{"compound": "monoclinic Al1 B1 N2", "space_group": "Cm", "system": "biaxially strained by -1.6% in the (100) plane", "method": "PBEsol", "remark": "without LO-TO splitting", "highest Γ-point phonon frequency [cm-1]": 1154}
{"compound": "rocksalt lithium bromide", "method": "PBEsol", "remark": "without LO-TO splitting", "highest Γ-point phonon frequency [cm-1]": 180, "experiment": "LiBr (Fm-3m): highest zone-centre phonon = 170 cm⁻¹ (film, far-infrared transmission)"}
{"compound": "zincblende zinc oxide", "method": "PBE", "remark": "without LO-TO splitting", "highest Γ-point phonon frequency [cm-1]": 360, "experiment": "ZnO (P63mc): highest zone-centre phonon = 552 cm⁻¹ (the silent B1 mode, at 10 K, by inelastic neutron scattering, on a single crystal)"}
{"compound": "Ta4GeC3", "space_group": "P-43m", "system": "+1.5% uniaxial strain along [001]", "method": "r2SCAN", "remark": "without LO-TO splitting", "highest Γ-point phonon frequency [cm-1]": 668}
{"compound": "orthorhombic Al3 O7 Ta1", "space_group": "Cmmm", "method": "MACE-MPA-0+D3(BJ) (machine-learned potential)", "remark": "without LO-TO splitting", "highest Γ-point phonon frequency [cm-1]": 923}
{"compound": "rhombohedral CdCl₂ (cadmium chloride)", "space_group": "R-3m", "system": "strained +4.5% in shear between [0001] and [1-100]", "method": "MACE-MPA-0+D3(BJ) (machine-learned potential)", "remark": "without LO-TO splitting", "highest Γ-point phonon frequency [cm-1]": 230}
{"compound": "tetragonal La1 Na1 O6 Sn2", "space_group": "I-42m", "method": "SevenNet-l3i5 (machine-learned potential)", "remark": "without LO-TO splitting", "highest Γ-point phonon frequency [cm-1]": 719}
{"compound": "rocksalt sodium bromide", "space_group": "Fm-3m", "method": "PBE+D3(BJ)", "remark": "doubtful; without LO-TO splitting", "highest Γ-point phonon frequency [cm-1]": 161, "experiment": "NaBr (Fm-3m): highest zone-centre phonon = 135 cm⁻¹ (film, far-infrared transmission)"}
{"compound": "trigonal As1 Cl1 Ti1", "space_group": "P3m1", "system": "biaxially strained by +3% in the (0001) plane", "method": "PBE+D3(BJ)", "remark": "without LO-TO splitting", "highest Γ-point phonon frequency [cm-1]": 311}
{"compound": "wurtzite indium nitride", "system": "uniaxial [0001] strain of -1.5%", "method": "PBEsol", "remark": "without LO-TO splitting", "highest Γ-point phonon frequency [cm-1]": 568, "experiment": "InN (F-43m): highest zone-centre phonon = 457 cm⁻¹ (film, Raman scattering)"}
{"compound": "pyrite-type RhSe2", "space_group": "Pa-3", "method": "PET-OMAD-S (machine-learned potential)", "remark": "without LO-TO splitting", "highest Γ-point phonon frequency [cm-1]": 220}
{"compound": "monoclinic ordered Sn₀.₅Ge₀.₅Ti₂O₆", "space_group": "C2", "method": "SevenNet-0 (machine-learned potential)", "remark": "without LO-TO splitting", "highest Γ-point phonon frequency [cm-1]": 939}
{"compound": "rhombohedral Co1 Cu1", "space_group": "R-3m", "method": "SevenNet-l3i5 (machine-learned potential)", "remark": "without LO-TO splitting", "highest Γ-point phonon frequency [cm-1]": 295}
{"compound": "HgZn3S4", "space_group": "Pm", "system": "+2% biaxial strain in the (010) plane", "method": "Stillinger-Weber (force field)", "remark": "without LO-TO splitting", "highest Γ-point phonon frequency [cm-1]": 454}
{"compound": "LaFe3Si2", "space_group": "P6/mmm", "method": "SevenNet-l3i5 (machine-learned potential)", "remark": "without LO-TO splitting", "highest Γ-point phonon frequency [cm-1]": 378}
{"compound": "cubic Ac2 Sn1 Zn1", "space_group": "Fm-3m", "method": "PBEsol", "remark": "without LO-TO splitting", "highest Γ-point phonon frequency [cm-1]": 114}
{"compound": "TiCo2Hg", "space_group": "Fm-3m", "method": "PBE", "remark": "without LO-TO splitting", "highest Γ-point phonon frequency [cm-1]": 219}
{"compound": "tetragonal Co6 Ta1 Ti1", "space_group": "P4/mmm", "method": "PET-OMat-S (machine-learned potential)", "remark": "without LO-TO splitting", "highest Γ-point phonon frequency [cm-1]": 272}
{"compound": "2H-Si₀.₅Ge₀.₅", "method": "GFN1-xTB (tight binding)", "remark": "without LO-TO splitting", "highest Γ-point phonon frequency [cm-1]": 333, "experiment": "Si0.5Ge0.5 (diamond-type random alloy, Fd-3m): highest zone-centre phonon = 490 cm⁻¹ (film, 300 K, Raman scattering)"}
{"compound": "rhombohedral ordered Zn₀.₅Cd₀.₅Ga₀.₅Al₁.₅O₄", "space_group": "R3m", "system": "biaxially strained by -0.75% in the (0001) plane", "method": "MACE-MPA-0 (machine-learned potential)", "remark": "without LO-TO splitting", "highest Γ-point phonon frequency [cm-1]": 769}
{"compound": "zinc-blende InP", "space_group": "F-43m", "method": "PET-OMAD-S (machine-learned potential)", "remark": "without LO-TO splitting", "highest Γ-point phonon frequency [cm-1]": 295, "experiment": "highest zone-centre phonon = 306.9 cm⁻¹ (zinc blende (B3), confocal micro-Raman)"}
{"compound": "hexagonal N2 S1 Sn2", "space_group": "P6₃/mmc", "method": "PBE", "remark": "without LO-TO splitting", "highest Γ-point phonon frequency [cm-1]": 553}
{"compound": "orthorhombic Ru1 S4 Ti1", "space_group": "Cmmm", "method": "PET-OMat-S (machine-learned potential)", "remark": "without LO-TO splitting", "highest Γ-point phonon frequency [cm-1]": 406}
{"compound": "tetragonal ordered Cd₀.₅Hg₀.₅Br₂", "space_group": "P-4m2", "method": "PET-OMat-S+D3(BJ) (machine-learned potential)", "remark": "without LO-TO splitting", "highest Γ-point phonon frequency [cm-1]": 186}